DFT results

Compound; Space group; System; Theory; Result; measured
hexagonal Mn2Ge; P6_3/mmc; ε_[0001] = -3%, uniaxial; r²SCAN; "N(E) within ~0.2 eV of E_F 0.663 states/eV per atom; DOS spin polarization near E_F -22.81 %; largest single-site spin moment (m_max) 2.753 μ_B"; -
orthorhombic TiCoRhSi; Cmmm; pressurized to 2.5 GPa; PBEsol; N(E) within ~0.4 eV of E_F 0.648 states/eV per atom; -
triclinic C9H5N; P-1; -0.75% isotropic strain within the (001) plane; r2SCAN+rVV10; atomic volume 10.6 Å³/atom; unstrained C9H5N (P-1): volume = 11.28 Å³/atom (120 K, diffraction)
InGaTe2; I222; at 1 GPa; r²SCAN; "first-shell Ga bond distance (max.) 3.598 Å; volumetric change -3.772 %"; -
CaAgSb; Pnma; +1.5% biaxial strain in the (001) plane; PBEsol; "E(ε) − E(0) 2.657 meV/atom; average in-plane normal stress (+ tensile, − compressive) 1.247 GPa"; -
tetragonal MgCdSc3Ag; I4/mmm; -1% isotropic strain within the (110) plane; PET-MAD-S 1.6 (machine-learned potential); atomic volume 21.3 Å³/atom; -
trigonal Na2LiTiCl6; P-3m1; -; HSE06; atomic volume 26.8 Å³/atom; -
MgMnSe2; P-4m2; at 3 GPa; TPSSh; calculated bandgap energy 1.84 eV; -